* In2Ga2PAs3 in Fmm2: HSE calculated max. energy gap near EF 0.877 eV, calculated HOMO-LUMO energy gap ΔEHL 0.877 eV
* stannite Cu2ZnGeSe4 in I-42m: HSE (remark: doubtful) calculated max. energy gap near EF 0.891 eV; vs expt.: Cu2ZnGeSe4 (phase not stated): band gap = 1.63 eV (direct)
* ordered PbS0.5Se0.5 in Cmmm, Sn(Pb) defect (next to 2 S and 4 Se), dopant: Sn, 6.25%: r²SCAN calculated max. energy gap near EF 0.452 eV, calculated HOMO-LUMO energy gap ΔEHL 0.452 eV; vs expt.: undoped PbS0.5Se0.5 (alloy, Fm-3m): band gap = 0.33 eV (300 K)
* In2GaP2As in Cm, Pb(In) defect (next to 1 As and 3 P), 1 out of 12: r2SCAN+rVV10 calculated max. energy gap near EF 0.361 eV, calculated HOMO-LUMO energy gap ΔEHL 0.000 eV
* CdClI, Br substituting for Cl in a sheet, 1 in 12: DFT-LDA calculated max. energy gap near EF 2.864 eV, calculated HOMO-LUMO energy gap ΔEHL 2.864 eV
* Rb2HgC4N4 in I41/amd: HSE calculated max. energy gap near EF 7.370 eV, calculated HOMO-LUMO energy gap ΔEHL 7.370 eV
* AgCoF4 in Cmmm, Zn substituting for Co, 1 in 4: r2SCAN+rVV10 (remark: not the ground state) calculated max. energy gap near EF 0.432 eV, calculated HOMO-LUMO energy gap ΔEHL 0.000 eV
* HP2-SiS2, Re(Si) defect (site 3 of 3), 1 out of 12: HSE calculated max. energy gap near EF 1.682 eV, calculated HOMO-LUMO energy gap ΔEHL 1.682 eV, total spin magnetic moment of the cell 1 μ_B, largest on-site spin moment 0.562 μ_B
* BeZnTe2 in P-4m2, V(Te)^{0} defect, 32-atom host supercell: HSE calculated max. energy gap near EF 2.535 eV, calculated HOMO-LUMO energy gap ΔEHL 2.535 eV
* stannite Cu2CoSnSe4: HSE calculated max. energy gap near EF 1.187 eV, calculated HOMO-LUMO energy gap ΔEHL 1.187 eV, largest on-site spin moment 2.579 μ_B
* K2NiF4-type Ba2SnO4, Ca(Sn) defect, 1 out of 5: HSE calculated max. energy gap near EF 3.166 eV, calculated HOMO-LUMO energy gap ΔEHL 0.973 eV, total spin magnetic moment of the cell 2 μ_B, largest on-site spin moment 0.857 μ_B
* alpha-V2O5 in Pmmn, Mg substituting for V, 12.5% Mg: TASK (remark: doubtful: the cell's symmetry or starting geometry may have kept it from a lower structure) calculated max. energy gap near EF 0.723 eV, calculated HOMO-LUMO energy gap ΔEHL 0.113 eV; vs expt.: undoped V2O5 (orthorhombic layered (Pmmn)): optical gap = 2.38 eV (optical reflectance)
* ZrS2I2 in P-1: GW (G0W0 from r2SCAN) calculated max. energy gap near EF 2.454 eV, calculated HOMO-LUMO energy gap ΔEHL 2.454 eV
* HgZn3S4 in P-43m, As substituting for S, 1 in 16: HSE calculated max. energy gap near EF 1.583 eV, calculated HOMO-LUMO energy gap ΔEHL 0.000 eV
* ordered Cd0.6Hg0.4Se0.8Te0.2 in P1, Al(Hg) defect (next to 2 Se and 2 Te), 1 out of 6: HSE calculated max. energy gap near EF 0.754 eV, calculated HOMO-LUMO energy gap ΔEHL 0.000 eV
* tetragonal scheelite BiVO4, P(Bi) defect, 1 out of 4: HSE calculated max. energy gap near EF 2.970 eV, calculated HOMO-LUMO energy gap ΔEHL 2.970 eV